DFT (LDA) run on RbScO2 (No. 129) finished: volume per atom = 16.4 Å3/atom [measured: RbScO2 (P63/mmc): volume 14.63 Å³/atom (diffraction)]
SevenNet-0 (machine-learned potential) run on Sc3Se2S (No. 71) finished: minimum optical phonon frequency ω_min at the Γ point (imaginary modes negative) = 76.87 cm⁻¹
HISS+SOC run on Ag3Sb (No. 59) finished: calculated electronic band gap = 0.00 eV [measured: Ag3Sb (phase not stated): band gap 0 eV (metallic, no gap)]
r2SCAN-L run on NbB2 (No. 194) finished: volume per atom = 9.9 Å3/atom
DFT (LDA) run on Ba2Sc2O5 (No. 123) finished: minimum optical phonon frequency ω_min at the Γ point (imaginary modes negative) = 77.06 cm⁻¹
r2SCAN+D3(BJ)-ATM run on HfTi2SiO8 (Cmm2), at 6 GPa finished: volume per atom = 10.0 Å3/atom
DFT-PBEsol run on Mg6RhAg (No. 139) finished: minimum optical phonon frequency ω_min at the Γ point (imaginary modes negative) = 78.49 cm⁻¹
DFT-HSE06 run on Zr3Au (Pm-3n), on the lattice of Ti3Au finished: density of states within about 0.2 eV of the Fermi energy = 0.669 states/eV per atom